Simulation summary

Hf3C2N (space group P-3m1), +5.4% shear strain between [0001] and [1-100] by r²SCAN -> mean NN distance 2.237 Å, min. N–1NN distance 2.237 Å, maximum first-shell bond length around nitrogen 2.375 Å
Cr7Ge (space group Pm-3), -0.5% biaxial strain in the (001) plane by PBEsol -> electronic DOS in a window of about ±0.2 eV centered on the Fermi energy 0.902 states/eV per atom, strain energy E$_s$ 0.994 meV/atom, average in-plane normal stress (+ tensile, − compressive) -2.813 GPa
Sn$_4$CuPd$_2$ (space group No. 166), under biaxial strain of +1.6% in the (10$\bar{1}$0) plane, other dimensions fixed by PBEsol -> lowest zone-center optical phonon frequency (negative if imaginary) 49.18 cm⁻¹
Cu$_2$GeTe$_3$ (copper germanium telluride) (space group No. 44) by PET-MAD-S 1.6 (machine-learned potential) (remark: metallic, and in good metals electrons carry most of the heat; the lattice part leaves out scattering by electrons, so may be too high) -> electronic contribution to the thermal conductivity (WF law, PBEsol with SOC, 300 K) 9.800 W/(m K), directionally averaged lattice thermal conductivity κ$_L$ at room temperature 8.487 W/(m K), average κ$_L$ at room temperature (isotopically pure) 8.675 W/(m K); vs measured: Cu2GeTe3 (phase not stated): thermal conductivity 13 W/(m K) (polycrystal, 298 K)
antiperovskite AuCa$_3$N by r²SCAN -> lattice parameter a 4.806 Å, crystallographic density D$_x$ 4.955 g/cc, mean NN distance 2.602 Å, min. Ca–1NN distance 2.403 Å, maximum first-shell bond length around calcium 2.403 Å; vs measured: a = 4.822 Å (diffraction)
In$_6$ZnSiN$_8$ (space group No. 111) by HSE06 -> calculated E$_{gap}$ 0.95 eV
Mg2Cd2Hg2TeS5 (space group C2) by PBEsol -> hole effective mass (harmonic mean over directions) 0.278 m0, arithmetic mean of the Voigt and Reuss shear moduli 15.72 GPa, E$_{Hill}$ 43.03 GPa, maximum zone-centre phonon frequency ω$_{max}$ of the modelled cell 335.0 cm⁻¹, alloy formation enthalpy from the Imm2 parent compounds MgCdHgS$_3$ and MgCdHgTe$_3$ 22.34 meV/atom, Poisson's ratio from the Hill-averaged bulk and shear moduli 0.368
Heusler AlRu$_2$Nb, [111] axis strained by +1.5%, remaining dimensions unchanged by MS1 -> electronic DOS in a window of about ±0.2 eV centered on the Fermi energy 0.036 states/eV per atom, strain energy E$_s$ 3.976 meV/atom, σ$_{uniaxial}$ (tensile > 0) 6.165 GPa
GaNb$_2$ (space group No. 189), using the Nb$_2$Si cell parameters by LDA -> electronic DOS in a window of about ±0.2 eV centered on the Fermi energy 0.657 states/eV per atom
Cu$_2$SiSe$_2$Te (space group No. 44) by HSE06 (remark: doubtful: it includes the strain energy of another functional's geometry) -> formation energy -0.35 eV/atom
SrCuIn2Sn (space group I4mm) by SevenNet-0 (machine-learned potential) -> volume 25.9 Å^3/atom
ZnRu$_2$V (space group No. 123), [110] axis strained by -1.5%, remaining dimensions unchanged by r²SCAN (remark: without LO-TO splitting) -> highest optical phonon frequency at Γ 278 cm⁻¹
Pb$_2$Cu$_2$ScCa (space group No. 164) by MACE-MPA-0 (machine-learned potential) -> formation energy -0.30 eV/atom
PtCuCaSi$_2$ (space group No. 119), (001) in-plane biaxial strain of -1.2% by HSEsol -> lowest zone-center optical phonon frequency (negative if imaginary) 108.1 cm⁻¹
VTe$_2$ (vanadium(IV) telluride) (space group No. 164), +2.4% [1$\bar{1}$00]/[0001] shear strain by HSE06+D3(BJ) -> net magnetization 0.48 μ_B/atom
GePtO$_4$ (space group No. 10) by r2SCAN-L -> volume 10.3 Å^3/atom
Na$_2$KPO$_4$ (space group No. 121) by PBEsol (remark: doubtful) -> hole effective mass (harmonic mean over directions) 4.291 m0
AsSeCl (space group No. 12), at a pressure of 4 GPa by rVV10 -> maximum first-shell bond length around selenium 2.579 Å, relative volume change -9.634 %
PdBaGe$_3$ (space group No. 107), at a pressure of 0.5 GPa by LDA -> volume 20.5 Å^3/atom
tetragonal BErPtRh2 (space group P4/mmm, tetragonal) by r²SCAN -> electronic DOS in a window of about ±0.2 eV centered on the Fermi energy 1.179 states/eV per atom, degree of spin polarisation around E$_F$ -95.14 %, maximum site-projected spin moment 2.900 μB
ordered CdNSe$_{0.5}$S$_{2.5}$ (space group No. 1) by r²SCAN -> electronic DOS in a window of about ±0.4 eV centered on the Fermi energy 0.170 states/eV per atom
ordered ZnS$_{0.25}$Te$_{0.75}$ (space group No. 38) by GW (G0W0 from r2SCAN) -> calculated E$_{gap}$ 1.59 eV
1T-vanadium(IV) sulfide (space group No. 164), +1.2% axial strain in the [11$\bar{2}$0] direction by LDA -> net magnetization 0.00 μ_B/atom
Cu$_2$In$_4$Ni (space group No. 139) by r²SCAN -> electronic DOS in a window of about ±0.2 eV centered on the Fermi energy 0.271 states/eV per atom
wurtzite beryllium monosulfide (space group No. 186) by PBEsol -> calculated E$_{gap}$ 3.44 eV; vs measured: BeS (F-43m): band gap 5.5 eV
Ca$_3$NBi (space group No. 194), using the Ca$_3$NSb cell parameters by r2SCAN+D4+SOC -> calculated lowest direct bandgap 0.735 eV
GaZn$_2$InSr (space group No. 44) by PBEsol -> electronic DOS in a window of about ±0.2 eV centered on the Fermi energy 0.346 states/eV per atom, arithmetic mean of the Voigt and Reuss shear moduli 32.96 GPa, E$_{Hill}$ 82.70 GPa, direction-averaged Drude plasma frequency 5.674 eV, mean ρ$_0$ × λ over crystal directions 13.76 10⁻¹⁶ Ω m², Poisson's ratio from the Hill-averaged bulk and shear moduli 0.255
CdKCl$_2$Br (space group No. 123) by PET-MAD-S 1.6 (machine-learned potential) -> second-order elastic constant C$_{44}$ 10.24 GPa, Poisson's ratio from the Hill-averaged bulk and shear moduli 0.309, polycrystalline P-wave velocity 3.910 km/s, isotropic aggregate V$_S$ 2.054 km/s, elastic-constant Debye temperature T$_D$ 221.1 K
Ti$_2$As (space group No. 139) by PET-OMat-S (machine-learned potential) -> lowest zone-center optical phonon frequency (negative if imaginary) 113.9 cm⁻¹
SnGe (space group Cm), on the lattice of AlGe by HISS -> electronic DOS in a window of about ±0.2 eV centered on the Fermi energy 0.374 states/eV per atom, Fermi velocity averaged over the Fermi surface 12.39 10⁵ m/s
ordered Cd$_{0.8}$Zn$_{0.2}$Se (space group No. 119) by TASK -> electron effective mass 0.15 m0
B$_2$PSb (space group No. 160), [0001] axis strained by +1.5%, remaining dimensions unchanged by WC -> calculated lowest direct bandgap 0.999 eV